Formula  Space group  measured  Functional  Remark  Formation energy [eV per atom]
rhombohedral Co3PtSi4  R3  -  PET-OMat-S (machine-learned potential)  -  -0.5
cubic Gd6Cd22Al  Fm-3m  -  PBE+U  -  -0.2
SrSm3Ni2O8  Amm2  -  PBE+U  -  -2.8
monoclinic V6CN5  P2/m  -  PET-MAD-S 1.6 (machine-learned potential)  -  -1.1
orthorhombic GdFePt  Imma  -  r²SCAN  doubtful: it includes the strain energy of another functional's geometry  -0.6
orthorhombic SnZnO2  Pmma  -  r2SCAN+rVV10  doubtful: it includes the strain energy of another functional's geometry  -1.3
tetragonal Cd3S2Te  I4/mmm  -  PBE  -  -0.4
orthorhombic EuNdTbO4  Pnma  -  PBE+U  -  -3.6
monoclinic MgAl4HfN6  Cm  -  PBEsol  -  -1.5
tetragonal ordered Hf0.5Zr0.5O2  I4_1/a  -  LAK  doubtful: it includes the strain energy of another functional's geometry  -3.8
Y4Sb2S3  P-43m  -  r²SCAN  doubtful: it includes the strain energy of another functional's geometry  -1.3
monoclinic ordered TiSi0.5Ge0.5  C2/m  -  r²SCAN  -  -0.5
AgMn2InTe4  I-42m  -  MACE-MPA-0 (machine-learned potential)  -  -0.3
trigonal CoIr3Ni2Si3  P3m1  -  LDA  doubtful: it includes the strain energy of another functional's geometry  -0.2
trigonal Ti3Ta3C4Si2  P3m1  -  r²SCAN  doubtful: it includes the strain energy of another functional's geometry  -0.8
orthorhombic Pb3SnTi2O9  Cmmm  -  PBEsol  -  -2.1
rhombohedral ordered Hf0.5Ti0.5O2  R-3m  HfTiO4 (orthorhombic alpha-PbO2 type, disordered, Pbcn): formation enthalpy -2034 kJ/mol, or -3.513 eV/atom (powder, 298 K, oxide-melt solution calorimetry with tabulated oxide enthalpies)  PBEsol  -  -3.2
cubic Na8VP4  Fd-3m  -  PBE  -  -0.4
trigonal ordered In0.5Al0.5P0.5Sb0.5  P3m1  -  PBE  -  -0.2
tetragonal CoCu2  I4/mmm  -  PBEsol  -  0.1
tetragonal ordered Al0.5Ga0.5Sb  P4/mmm  -  r²SCAN  -  0.1
cubic IrAgO3  Fd-3m  -  LDA  -  -0.7
WSSe  P-6m2  -  PBE+D3(BJ)  -  -0.8
orthorhombic Tb2Mn3Ge5  Ibam  -  PBE  -  -0.4
trigonal YScAlN3  P3m1  -  r²SCAN  -  -1.7
orthorhombic BeCd2MgSe4  Pmm2  -  LDA  doubtful: it includes the strain energy of another functional's geometry  -0.7
tetragonal Bi2OSCl2  P-4m2  -  r2SCAN+D4  -  -0.9
monoclinic Zr2N2O  C2/m  -  PBEsol  -  -2.2
monoclinic Sn6SSe2Te3  C2  -  optB86b-vdW  doubtful: it includes the strain energy of another functional's geometry  -0.4
monoclinic HfSi3O8  C2/m  -  r²SCAN  doubtful: it includes the strain energy of another functional's geometry  -3.0
In3GaTe2Se2  P3m1  -  r2SCAN+D4  doubtful: it includes the strain energy of another functional's geometry  -0.5
rhombohedral lanthanum oxide fluoride  R-3m  formation enthalpy -1211 kJ/mol, or -4.184 eV/atom (powder, 298 K, oxide melt drop solution calorimetry)  PBE  -  -3.8